Calculated properties

When Ag2HgGaF6 (C2/m) is calculated with DFT-r2SCAN, the E_form is -1.85 eV per atom.

When MgAu₂Al (P6₃/mmc, No. 194) is calculated with DFT (LDA), the E_form is -0.57 eV per atom.

When Cs₂NiF₅ (P4/mmm, No. 123) ([001] axis strained uniaxially by -2.4%) is calculated with DFT-HSE06, the highest zone-center phonon frequency of the computed cell is 578.2 cm⁻¹, the maximum local spin moment is 0.875 Bohr magnetons, the strain energy Es is 2.363 meV/atom and the uniaxial normal stress (compression negative) is -1.508 GPa.

When rocksalt TiC (Fm3̄m, No. 225) ([001] axis strained uniaxially by +0.75%) is calculated with r2SCAN+rVV10, the V/N is 10.1 Å3/atom. When unstrained TiC (Fm-3m) is measured, the volume is 10.13 Å³/atom (diffraction).

We ran DFT-PBEsol on Tl₂ZnF₄ (I4/mmm, No. 139) (fixed K₂ZnF₄ cell) and found that its computed band gap Eg is 3.30 eV.

We ran DFT-PBEsol on NbMo₃ (Fm3̄m, No. 225) and found that its V/N is 15.8 Å3/atom.

We ran DFT-PBEsol on NbSi₂ (Cmcm, No. 63) (remark: without LO-TO splitting) and found that its highest optical phonon frequency at Γ is 444 cm⁻¹.

We ran DFT-HSE06 on Ti₃MoN₄ (P6̄m2, No. 187) (fixed W₃MoN₄ cell) and found that its computed band gap Eg is 0.00 eV.